- Cs2Ti3Te6 (P-31m), double counting: fixed, kelvin: 600: PBEsol+DMFT at 600 K with a fixed double counting magnetic ions' share of the states at the poorer edge of the gap by DMFT, taken as 0 if there is no gap or a wide band sets it 0.0 %
- Ba2FeTaO6 (Fm-3m): r2SCAN meta-GGA density 7.55 g/cm³, energy above competing phases -32 meV/atom, cohesive energy 6.30 eV/atom
- Li2EuSn (Fm-3m): r2SCAN meta-GGA density 5.43 g/cm³, energy above competing phases -45 meV/atom, cohesive energy 2.71 eV/atom, states at Fermi level 0.18 per eV per atom
- Li2Ag2Cr5O10 (P-3m1): r2SCAN+U volume 10.5 Å³/atom
- PmHBr2 (P63/mmc): rev-vdW-DF2 (remark: 4f moments left out) net moment of a free layer 0 μB per nm²
- ReMnSi (Pnma): PBEsol with spin-orbit coupling in second variation orbital moment of the most magnetic atom in PBEsol 0.10 μB
- RbAuO (I4/mmm): rev-vdW-DF2 net moment 0.00 μB/atom
- K2CuNbSe4 (Fddd): r2SCANh theoretical band gap 1.98 eV
- ordered SO3I2Cl2 (P-1): r2SCAN+D4 energy of formation -0.63 eV/atom
- LiCoPO4 (Pc): PBE+U largest atomic moment 2.50 μB, magnetisation 0.00 T, lead of parallel spins over the best other order -2 meV per magnetic atom; vs experimental value: LiCoPO4 (olivine, orthorhombic, Pnma): ordered moment = 3.54 μB (single crystal, for Co, 2 K, single-crystal neutron diffraction), saturation moment per atom = 0.5143 μB (along b, pulsed-field magnetization)
- H2Cl2O5 (Cmc21): r2SCAN+D4 energy of formation -0.24 eV/atom
- Nb2SeI6 (P-1): r2SCAN+rVV10 energy of formation -0.63 eV/atom
- Y3Ni2CuAl3 (P-62m): r2SCAN meta-GGA theoretical band gap 0.00 eV
- KAlC (P4/nmm): r2SCAN meta-GGA largest atomic moment 0.10 μB, size of the spin polarisation at Fermi level 30 %
- Na2FeS2 (Ibam): r2SCAN meta-GGA volume 20.3 Å³/atom
- Cs2MnBr2Cl4 (I4/mmm): a test of r2SCAN+U+rVV10's magnetic order (no splitting calculated) mean altermagnetic splitting in HSE06 0.000 eV
- CrZnAl2 (I4/mmm), no spin: r2SCAN meta-GGA shear modulus 104 GPa, Young's modulus 251 GPa
- Rb2MnAuF8 (C2/m): r2SCAN+U+rVV10 theoretical band gap 2.26 eV
- PdBr2 (C2/m): r2SCAN meta-GGA theoretical least direct gap 1.21 eV
- KLa2Te2 (P4/nmm): r2SCAN meta-GGA energy of formation -1.40 eV/atom
- Ba2TeO3 (Imm2): r2SCAN+rVV10 volume 20.0 Å³/atom
- Mn2FeGe2 (Pnma): r2SCAN meta-GGA density 7.07 g/cm³, energy above competing phases 62 meV/atom, cohesive energy 3.87 eV/atom, states at Fermi level 0.56 per eV per atom
- MgAu2Sn (Fm-3m): DFT (PBE) volume 20.1 Å³/atom
- Bi2AuO4I (C2/m): optB86b-vdW density 8.88 g/cm³, energy above competing phases 119 meV/atom
- NiP (P21/c): DFT (PBE) density 5.61 g/cm³, energy above competing phases 44 meV/atom, cohesive energy 4.55 eV/atom, states at Fermi level 0.40 per eV per atom
- PCl3 (P21): r2SCAN+D4 net moment 0.00 μB/atom
- ZrCuSiAs (P4/nmm): r2SCAN meta-GGA volume 16.1 Å³/atom
- Fe(OH)3 (Cc): r2SCAN+rVV10 energy of formation -1.28 eV/atom; vs experimental value: Fe(OH)3 (phase not stated): formation enthalpy = -823 kJ/mol, or -1.22 eV/atom (298 K)
- LaPtP (P63/mmc): r2SCAN meta-GGA density 9.52 g/cm³, cohesive energy 5.88 eV/atom, states at Fermi level 0.29 per eV per atom
- Sr3Al2Ge2 (Immm): r2SCAN meta-GGA density 3.87 g/cm³, energy above competing phases -55 meV/atom, cohesive energy 3.51 eV/atom, states at Fermi level 0.27 per eV per atom
- Rb2CrAgH6 (P-3m1): r2SCAN meta-GGA volume 16.5 Å³/atom
- SrMn2As2 (I4/mmm): r2SCAN meta-GGA energy of formation -0.92 eV/atom